ordered HfS1.5Se0.5 (P3m1) was studied in r2SCAN+rVV10, where its bulk modulus equals 38 GPa.

Within PBE+U, Sr2V3Ag2O10 (Fmm2) is found to have an E_form of -2.3 eV/atom.

Sr8V4O17 (Imm2) was studied in PBE+U, where its largest local spin magnetic moment μ_spin equals 1.810 μ_B.

InGa4AlP6 (P3m1) was studied in MACE-MPA-0 (machine-learned potential), where its bulk modulus equals 79 GPa.

Within optB88-vdW, CaHfTa2O8 (P2) is found to have an average volume per atom of 13 Å^3/atom.

BeBrCl (Ima2) (under uniaxial strain of -2% in the [001] direction) was studied in r2SCAN+D3(BJ), where its strain energy equals 0.400 meV per atom and its uniaxial stress σ (positive in tension) equals -0.212 GPa.

Within GW (G0W0@PBE), wurtzite BeO (P63mc) (+3% uniaxial strain along [0001], other dimensions held) is found to have a calculated minimum direct band gap of 9.911 eV. Measurements on unstrained BeO (wurtzite, P63mc) find a band gap of 10.6 eV.

Within SCAN, ordered HfSn0.5Ge0.5O4 (Cmmm) ((001) in-plane biaxial strain of -0.5%) is found to have a calculated minimum direct band gap of 2.567 eV.

ordered Mo0.375W0.625N (C2/m) (under uniaxial strain of -1.2% in the [001] direction) was studied in TPSS, where its DOS near E_F (about ±0.4 eV) equals 0.413 states/eV per atom, its strain energy equals 3.334 meV per atom and its uniaxial stress σ (positive in tension) equals -8.330 GPa.

Within SevenNet-0 (machine-learned potential), LuNbO4 (Cmmm) is found to have an E_form of -3.1 eV/atom.

NiAs-type MoN (P63/mmc) was studied in WC, where its DOS near E_F (about ±0.2 eV) equals 0.474 states/eV per atom and its mean Fermi velocity ⟨v_F⟩ equals 6.984 10⁵ m/s.

LiCuO (I4/mmm) was studied in PBE, where its E_form equals -1.2 eV/atom. Experiment gives it a formation enthalpy of -391.9 kJ/mol (powder, 298 K, oxide melt drop solution calorimetry).

InAgTe2 (P-421m) was studied in MACE-MPA-0 (machine-learned potential), where its average volume per atom equals 30 Å^3/atom. Experimentally, InAgTe2 (I-42d) has a volume of 33.02 Å³/atom (diffraction).

InAl2Sb3 (P3m1) was studied in PBE+D3, where its average electron effective mass equals 0.05 m₀.

ordered MoSe0.5Te1.5 (P3m1) was studied in MACE-MPA-0 (machine-learned potential) (remark: doubtful: it includes the strain energy of another functional's geometry), where its E_form equals -0.3 eV/atom.

Ge2Si (P3m1) (+3% biaxial strain in the (0001) plane) was studied in Tersoff (force field), where its average volume per atom equals 23 Å^3/atom.

Within PBEsol, YSc2GaN4 (R-3m) is found to have a bulk modulus of 199 GPa.

TaWMo3N5 (P3m1) was studied in MS2, where its DOS near E_F (about ±0.2 eV) equals 0.434 states/eV per atom.

Within PET-OMat-S (machine-learned potential), TiVCSn (P3m1) is found to have an E_form of 0.1 eV/atom.

Within HSEsol, ordered Al0.5Ga0.5CuO2 (P-3m1) is found to have a calculated minimum direct band gap of 4.034 eV.

CsBaSb4 (Pm) ((100) in-plane biaxial strain of -1%) was studied in revPBE+D3(BJ), where its DOS near E_F (about ±0.2 eV) equals 0.277 states/eV per atom, its strain energy equals 0.719 meV per atom and its mean in-plane stress (negative in compression) equals -0.340 GPa.

ZrNbCN (P4/mmm) was studied in PBE, where its E_form equals -1.1 eV/atom.

Mg3ZnO4 (C2/m) (+0.5% biaxial strain in the (001) plane) was studied in PBE (remark: without LO-TO splitting), where its highest Γ-point phonon frequency equals 535 cm-1.

D022 NbAl3 (I4/mmm) (+2.25% [110]/[001] shear strain) was studied in PBEsol, where its DOS near E_F (about ±0.2 eV) equals 0.133 states/eV per atom, its strain energy equals 2.702 meV per atom and its shear stress equals 2.462 GPa.